In the lab, Au4Sc (I4/m) shows a formation enthalpy of -286.5 kJ/mol (high-temperature direct synthesis calorimetry).
Q: What does optPBE-vdW give for Au4Sc (I4/m)?
A: The ΔEf is -0.57 eV/atom.

Q: What does r2SCAN meta-GGA give for monoclinic Cu₃KO₂ (P2)?
A: The ΔEf is -0.71 eV/atom.

Q: What does rev-vdW-DF2 give for trigonal Mo₂SSe₇Ti₂ (P3m1) (remark: doubtful: it includes the strain energy of another functional's geometry)?
A: The ΔEf is -0.87 eV/atom.

Q: What does r2SCAN meta-GGA give for Co2AlSi2 (P-3m1)?
A: The ΔEf is -0.47 eV/atom.

Task: estimate the LAK result for orthorhombic CN₃RuTi₃ (Pmm2) (remark: doubtful: it includes the strain energy of another functional's geometry).
Answer: ΔEf -1.17 eV/atom

Q: What does r2SCAN meta-GGA give for Nb2S5 (C2/m) (remark: doubtful: it relaxed to a cell whose proportions differ from the given one's by over 8%)?
A: The ΔEf is -0.83 eV/atom.

Task: estimate the DFT (PBEsol) result for MgScCu2 (P4/mmm).
Answer: ΔEf -0.17 eV/atom

Task: estimate the r2SCAN meta-GGA result for monoclinic As₄Ca₄CdZn (Cm).
Answer: ΔEf -1.14 eV/atom

Q: What does r2SCAN meta-GGA give for monoclinic Ge₂O₅Zn (C2/c)?
A: The ΔEf is -1.74 eV/atom.

Task: estimate the rSCAN result for In2Al2NAs3 (Amm2) (remark: doubtful: it includes the strain energy of another functional's geometry).
Answer: ΔEf -0.40 eV/atom

Q: What does r2SCAN meta-GGA give for Cd4ZnS2Te3 (R3m)?
A: The ΔEf is -0.63 eV/atom.

Q: What does PET-MAD-S 1.6 (machine-learned potential) give for tetragonal Li₂MgSe₄Si (I-4)?
A: The ΔEf is -1.14 eV/atom.

Task: estimate the r²SCAN+SOC result for trigonal CNSi₂Zr₄ (P-3m1).
Answer: ΔEf -1.06 eV/atom

In the lab, O2Pb (rutile, P42/mnm) shows a formation enthalpy of -277 kJ/mol (298 K).
Q: What does MACE-MPA-0 (machine-learned potential) give for pyrite-type O₂Pb?
A: The ΔEf is -0.95 eV/atom.

Q: What does DFT (PBEsol) give for tetragonal Cu₃Si₄ (I4/mmm)?
A: The ΔEf is 0.22 eV/atom.

Q: What does TPSS give for orthorhombic Mg₅O₆Zn (Amm2) (remark: doubtful: it includes the strain energy of another functional's geometry)?
A: The ΔEf is -2.53 eV/atom.

Q: What does PBEsol+D3(BJ) give for LaAgAlIn (F-43m) (remark: doubtful: it includes the strain energy of another functional's geometry)?
A: The ΔEf is -0.27 eV/atom.

Q: What does DFT (PBEsol) give for tetragonal CuHfSc₂ (P4/mmm)?
A: The ΔEf is -0.11 eV/atom.

Q: What does DFT (PBEsol) give for tetragonal Ag₂CaSe₄Si (I-42m)?
A: The ΔEf is -0.65 eV/atom.

Q: What does optB86b-vdW give for tetragonal CdMg₂O₅Zn₂ (I-4m2)?
A: The ΔEf is -1.99 eV/atom.

Q: What does PET-MAD-S 1.6 (machine-learned potential) give for orthorhombic Na₂Te₄TiTl₂ (C222)?
A: The ΔEf is -0.73 eV/atom.

Task: estimate the PET-MAD-S 1.6 (machine-learned potential) result for orthorhombic CsF₆Li₄Rb (Cmmm).
Answer: ΔEf -3.05 eV/atom

Task: estimate the SevenNet-l3i5 (machine-learned potential) result for tetragonal Au₃CaSc₂ (P4/mmm).
Answer: ΔEf -0.83 eV/atom

Task: estimate the vdW-DF2 result for trigonal Ca₂Mg₆Sb₆Sr (P-31m).
Answer: ΔEf -0.79 eV/atom

Q: What does r2SCAN meta-GGA give for In2Al4P3Bi3 (P3m1)?
A: The ΔEf is -0.20 eV/atom.

Q: What does HSE06 hybrid DFT give for hexagonal AsC₂SbY₄ (P-6m2) (remark: doubtful: it includes the strain energy of another functional's geometry)?
A: The ΔEf is -0.84 eV/atom.

Q: What does r2SCAN meta-GGA give for tetragonal CuO₄P (I-4)?
A: The ΔEf is -1.56 eV/atom.

Q: What does RPA@r²SCAN give for tetragonal Al₂LaPt₅ (I4/mmm)?
A: The ΔEf is -1.01 eV/atom.

In experiments on NbNi3 (Pmmn), the formation enthalpy is -127.2 kJ/mol (powder, calorimetry).
Q: What does DFT (PBEsol) give for cubic NbNi₃ (Pm-3n)?
A: The ΔEf is -0.24 eV/atom.

Task: estimate the PET-OMAD-S (machine-learned potential) result for MgAl2Se4 (I-42m).
Answer: ΔEf -0.93 eV/atom

Task: estimate the MS-PBEl result for orthorhombic AuHgPd₂Sc₂ (Amm2).
Answer: ΔEf -0.84 eV/atom

Task: estimate the r2SCAN meta-GGA result for AlGeSi6 (R3).
Answer: ΔEf 0.22 eV/atom